Calculated properties

At the DFT (r2SCAN) level, neutral antisite Pt on the Sc sublattice in Mg2Sc2Pt3 intermetallic (No. 166) (pure-element reservoirs, 49-atom supercell) shows an E_form of 1.83 eV.
According to OFR2, Hf2ZrTaS8 (hafnium zirconium tantalum sulfide) (No. 12) has an electronic density of states near the Fermi level (within about 0.4 eV) of 0.315 states/eV per atom.
At the DFT (LDA) level, neutral antisite Sb on the In sublattice (site 1 of 3) in In3Ga4AlSb8 (indium gallium aluminum antimonide) (No. 8) (pure-element reservoirs, 48-atom supercell) (remark: doubtful: it includes the strain energy of another functional's geometry) shows an E_form of 1.23 eV.
According to DFT (r2SCAN), the (110) face of TiVMoCo intermetallic (No. 216) (10.5-Å-thick slab) has a computed band-gap energy of 0.00 eV.
When ZrSe2 (P-3m1) is measured, the work function is 5.22 eV (single crystal, (001) face, photoemission). At the rev-vdW-DF2 level, a 2D sheet of zirconium diselenide (No. 187) (5-layer-thick film) shows a workfunction of 5.77 eV.
At the HISS level, the (101) face of Y5NiAu4 intermetallic (No. 123) (10.3-Å-thick slab) shows a workfunction of 3.59 eV.
According to DFT (PBEsol), a neutral Ga vacancy (site 2 of 2) in As5Ga2In4Sb (No. 1) (pure-element reservoirs, 24-atom supercell) (remark: doubtful) has an E_form of 2.05 eV.
At the DFT (PBEsol) level, a neutral vanadium vacancy (6-fold site) in C14 TaV2 (supercell of 36 atoms) shows an electronic density of states near the Fermi level (within about 0.4 eV) of 1.028 states/eV per atom.
At the hybrid DFT (HSE06) level, a neutral Se-on-Au antisite in K3AuSe2 (R-3c) (24-atom cell) shows a net μ_spin per cell of 1 μB.
At the DFT (r2SCAN) level, Al on the Fe site in Hf4FePt intermetallic (No. 124) (1 of 4 replaced) shows a lattice parameter along the a axis of 6.462 Å, a c of 5.505 Å, a ⟨dNN⟩ (dopant site, 10-fold coordination) of 2.759 Å and a change in average atomic volume of 0.886 %.
At the DFT (r2SCAN) level, neutral antisite Se on the S sublattice (site 4 of 5) in Cd2S5SeZn4 (No. 8) (supercell of 36 atoms) shows a computed widest DOS gap near the Fermi level EF of 1.776 eV and a computed energy gap between occupied and unoccupied states of 1.776 eV.
According to vdW-DF-cx, KCrTe2 (R-3m) has a magnetization M of 0.75 μB/atom.
At the r2SCAN+rVV10 level, Au4Ga4NiPd3Pt4 (No. 107) (remark: doubtful: it includes the strain energy of another functional's geometry) shows a mixing enthalpy with respect to P4mm PtPdAuGa and P4mm PtNiAuGa of 10.43 meV/atom.
At the DFT (r2SCAN) level, a neutral Ga vacancy in FeCoGa2 intermetallic (No. 123) (pure-element reservoirs, 32-atom supercell) shows an E_form of 1.04 eV.
At the HSEsol level, Sc2As (scandium arsenide) (No. 189) shows an electronic density of states near the Fermi level (within about 0.2 eV) of 0.676 states/eV per atom.
According to HSE12, ordered Mg0.5Zn0.5S(11-20) (No. 156) (9.7-Å-thick slab) (remark: doubtful: it includes the strain energy of another functional's geometry) has a surface formation energy of 0.50 J m⁻².
According to DFT (r2SCAN), a neutral Bi self-interstitial in Mg2BiN (magnesium bismuth nitride) (No. 166) (supercell of 28 atoms) has an electronic density of states near the Fermi level (within about 0.4 eV) of 0.105 states/eV per atom.
According to DFT (PBEsol), the (010) face of KSnH (potassium tin hydride) (No. 11) (13.7-Å-thick slab) has a surface formation energy of 0.47 J m⁻².
According to revTPSS, CuInHfSe4 (Imma) has a computed energy gap between occupied and unoccupied states of 0.113 eV.
At the DFT (r2SCAN) level, Fe4NiInGa intermetallic (No. 8) shows an electronic density of states near the Fermi level (within about 0.4 eV) of 0.553 states/eV per atom, a spin polarisation near the Fermi level of -36.07 %, a maximum site-projected spin moment of 2.757 μB and a mixing enthalpy with respect to R-3m Fe4NiGa2 and R-3m Fe4NiIn2 of 16.39 meV/atom.
According to hybrid DFT (HSE06), Mn substituting for Pt in HfPtSi (Pnma) (1 in 8) (remark: doubtful: the cell isn't fully relaxed) has a computed energy gap between occupied and unoccupied states of 0.000 eV, a net μ_spin per cell of 3.5 μB and a maximum site-projected spin moment of 3.712 μB.
At the HISS level, Sn on the Ge site in Y4Ir7Ge6 (yttrium iridium germanide) (No. 229) (Sn doping level: 8.33%) shows an electronic density of states near the Fermi level (within about 0.4 eV) of 0.270 states/eV per atom.
At the DFT (r2SCAN) level, the (100) surface of MgScHf (P4/nmm) (6.3 Å film) (remark: doubtful) shows an electronic density of states near the Fermi level (within about 0.2 eV) of 1.235 states/eV per atom.
According to DFT (PBEsol), BaHgAsF (P4/nmm) has a computed band-gap energy of 0.00 eV.
At the DFT (r2SCAN) level, AlInGa2O6 (aluminum indium gallium oxide) (No. 144) shows a photon energy at which the absorption coefficient reaches 10 μm⁻¹ of 4.290 eV, a reflectance R at λ = 589 nm of 7.924 %, a refractive index at 589 nm of 1.784, an imaginary refractive index (589 nm) of 0.000, a refractive index at 193 nm of 1.765 and an imaginary refractive index (193 nm) of 0.427.
At the HSE12 level, the (11-20) surface of FeCo6Pd (P3m1) (5.0 Å film) (remark: doubtful: the run may have ended in a false, metastable or unconverged electronic or spin state) shows a magnetization M of 1.96 μB/atom.
According to BLYP, ordered Hf0.5Ti0.5S2(100) (No. 4) (11.6-Å-thick slab) has a CBM depth below vacuum of 4.99 eV.
At the r2SCAN+D3(BJ) level, HfZrTi2Te8 (hafnium zirconium titanium telluride) (No. 12) (remark: doubtful) shows an electronic density of states near the Fermi level (within about 0.4 eV) of 0.355 states/eV per atom.
At the hybrid DFT (HSE06) level, a slab cut parallel to the (0001) plane of Y4Ru2Ag intermetallic (about 8 Å thick, orientation given in the ordered crystal's axes, with lanthanum in place of the outermost yttrium) shows a workfunction of 2.24 eV.
At the hybrid DFT (HSE06) level, the (001) face of CsLiPbSe2 (cesium lithium lead selenide) (No. 12) (9.8-Å-thick slab) shows an IP of 4.11 eV.
According to r2SCAN+rVV10, NiAl12 intermetallic (No. 204) has a mean atomic volume of 15.8 A^3/atom.
At the vdW-DF2 level, AsS2Y3(10-10) (No. 164) (3.4-Å-thick slab) (remark: doubtful) shows a workfunction of 4.24 eV.